Crystal	Symmetry	Theory	Crystallographic density D_x [g/cm³]	⟨d_NN⟩ [Å]	Lattice parameter a [Å]	Unit cell dimension c [Å]	Average distance from the Ti site to its 6 nearest neighbors [Å]	observed
rutile titania	P4_2/mnm, tetragonal	PBEsol	4.257	1.947	4.598	2.947	1.958	density = 4.26 g/cm³ (rutile, white pigment), a = 4.59, c = 2.96 Å (powder, X-ray diffraction)